Computed values

With HSE, we obtain for AlGeP in P3m1 a calculated E_g of 1.28 eV.
With HSE, we obtain for Cu3TaTe4 (copper tantalum telluride) in I-42m, No. 121 a calculated direct gap E_g^dir of 1.07 eV and a calculated electronic band gap E_g with SOC included of 0.54 eV.
With r²SCAN, we obtain for Ti3CrPt12 in P4/mmm, No. 123 (remark: the magnetic order is undecided) a largest site-resolved magnetic moment of 3.40 μB, a saturation magnetization of 0.17 T, an absolute spin polarisation at the Fermi level of 29 % and a FM stabilisation energy against the most favourable competing order of 1 meV per magnetic atom.
Calculations on K2BiCl5 in Pnma, No. 62 with HSEsol yield a volume per atom of 27.0 Å3/atom.
Calculations on Fe3Co2(105) in I4/mmm, No. 139 with r²SCAN yield a surface energy γ of 2.67 J/m2.
When CuAuZn2 (Fm-3m) is measured, the volume is 14.38 Å³/atom (diffraction). Calculations on Heusler CuAuZn2 (compare: structure) with RPBE yield a GGA-RPBE atomic volume of 15.22 Å3/atom and an energy of formation E_f at the RPBE level of -0.146 eV/atom.
With r2SCAN+U, we obtain for Ba7La16Cu4Pt4VO40 in C2 a volume per atom of 15.5 Å3/atom.
With r²SCAN, we obtain for NdMnO4 in I41/amd, No. 141 (remark: 4f moments left out) a net magnetic moment μ of 0.00 μB/atom.